Simulation summary

In experiments on F3FeK (Pm-3m), the ordered moment is 4.42 μB (for Fe). With PBEsol, we obtain for perovskite F$_3$FeK an electronic density of states near the Fermi level (within about 0.4 eV) of 0.640 states/eV per atom, a degree of spin polarisation around E$_F$ of -99.98 % and a maximum local spin moment of 3.518 μB. With mBEEF, we obtain for Al$_4$La$_2$Si$_3$Sn (Amm2, orthorhombic) an average volume per atom of 20.3 Å³ per atom.